When body-centered cubic Mo is calculated with PBE+SOC, the density of states within about 0.2 eV of the Fermi level is 0.624 states/eV per atom.
We ran GGA-PBEsol on KScPb2O6 (#38) (remark: doubtful) and found that its density of states within about 0.2 eV of the Fermi level is 0.069 states/eV per atom.
We ran rev-vdW-DF2 on Ge2Ga2S5 (#164) and found that its density of states within about 0.2 eV of the Fermi level is 0.101 states/eV per atom.
When NiZnSn2 (P-3m1) (at 2.5 GPa) is calculated with LDA, the density of states within about 0.2 eV of the Fermi level is 0.357 states/eV per atom and the mean Fermi velocity is 9.345 10⁵ m/s.
We ran LDA on SbTaSe4 (#187) (-3% biaxial strain in the (0001) plane) and found that its density of states within about 0.2 eV of the Fermi level is 0.660 states/eV per atom.
We ran LAK on TaSiCSn (#25) (at 20 GPa) and found that its density of states within about 0.2 eV of the Fermi level is 0.379 states/eV per atom.
We ran GGA-PBE on Pb2Pd3Al (R-3m) and found that its density of states within about 0.2 eV of the Fermi level is 0.539 states/eV per atom.
When fcc Cu is calculated with GGA-PBE, the density of states within about 0.2 eV of the Fermi level is 0.293 states/eV per atom, the mean Fermi velocity is 11.26 10⁵ m/s, the shear modulus (Hill average) is 53.27 GPa, the Young's modulus (Hill average) is 142.4 GPa, the elastic constant C11 is 179.8 GPa and the elastic constant C12 is 128.7 GPa. Measurements on it find a shear modulus of 45 GPa (fcc), a Young's modulus of 120 GPa (hard drawn), a C11 of 168.4 GPa (cubic, single crystal, 298 K) and a C12 of 121.4 GPa (single crystal, 300 K).
We ran GGA-PBEsol on CaHfMn4Si4 (C2/m) and found that its density of states within about 0.2 eV of the Fermi level is 0.523 states/eV per atom, its spin polarisation near the Fermi level is 12.08 % and its largest spin moment on one atom is 1.850 μB.
When Er2CuAl3 (#166) (-1.6% uniaxial strain along [0001]) is calculated with LDA, the density of states within about 0.2 eV of the Fermi level is 3.918 states/eV per atom, the spin polarisation near the Fermi level is -87.32 %, the largest spin moment on one atom is 2.403 μB, the energy relative to the unstrained cell is 2.016 meV/atom and the uniaxial stress, positive in tension is -1.996 GPa.
We ran GGA-PBE on PbNi3SnS2 (#166) (+2.4% biaxial strain in the (0001) plane, other dimensions held) and found that its density of states within about 0.2 eV of the Fermi level is 0.499 states/eV per atom, its energy relative to the unstrained cell is 7.713 meV/atom and its mean in-plane stress, positive in tension is 3.060 GPa.
We ran LDA on BaCrO3 (#221) (on the lattice of BaMoO3) and found that its density of states within about 0.2 eV of the Fermi level is 0.812 states/eV per atom, its spin polarisation near the Fermi level is 98.16 %, its largest spin moment on one atom is 1.706 μB, its shear modulus (Hill average) is 63.21 GPa, its Young's modulus (Hill average) is 161.2 GPa and its elastic constant C11 is 151.7 GPa.
When MoNbCN (#160) is calculated with GGA-PBE, the density of states within about 0.2 eV of the Fermi level is 0.388 states/eV per atom and the mean Fermi velocity is 5.236 10⁵ m/s.
When AsSe (#225) (on the lattice of AsTe) is calculated with LDA (remark: doubtful), the density of states within about 0.2 eV of the Fermi level is 0.729 states/eV per atom and the mean Fermi velocity is 11.74 10⁵ m/s.
We ran LDA (VWN) on LaCuPb (#194) (remark: doubtful) and found that its density of states within about 0.2 eV of the Fermi level is 0.288 states/eV per atom.
When TiVC2 (#123) (on the lattice of TiNbC2) is calculated with PW91, the density of states within about 0.2 eV of the Fermi level is 0.521 states/eV per atom and the mean Fermi velocity is 3.690 10⁵ m/s.
We ran LDA on Cu2PdH2 (#139) (on the lattice of Li2PdH2) and found that its density of states within about 0.2 eV of the Fermi level is 0.236 states/eV per atom.
When ordered W0.5Mo0.5Ge0.5Si1.5 (#38) (-1.5% uniaxial strain along [001]) is calculated with GGA-PBE (remark: doubtful), the density of states within about 0.2 eV of the Fermi level is 0.097 states/eV per atom.
When Ba2TiVS6 (P-3m1) (+1.5% biaxial strain in the (0001) plane) is calculated with GGA-PBEsol (remark: doubtful), the density of states within about 0.2 eV of the Fermi level is 0.344 states/eV per atom.
We ran optB86b-vdW on Ca2SbPSe6 (#225) and found that its density of states within about 0.2 eV of the Fermi level is 0.664 states/eV per atom.
We ran GGA-PBE on W (Im-3m) and found that its density of states within about 0.2 eV of the Fermi level is 0.458 states/eV per atom and its mean Fermi velocity is 8.045 10⁵ m/s.
When ZrN (#194) is calculated with GGA-PBE, the density of states within about 0.2 eV of the Fermi level is 0.275 states/eV per atom and the mean Fermi velocity is 4.586 10⁵ m/s.
We ran LDA on ZrWC2 (P-6m2) (+1.2% biaxial strain in the (0001) plane) and found that its density of states within about 0.2 eV of the Fermi level is 0.644 states/eV per atom and its mean Fermi velocity is 3.003 10⁵ m/s.
We ran GGA-PBEsol on a nanosheet of ReSSe and found that its density of states within about 0.2 eV of the Fermi level is 0.532 states/eV per atom and its mean in-plane Young's modulus of the sheet is 134.2 N/m.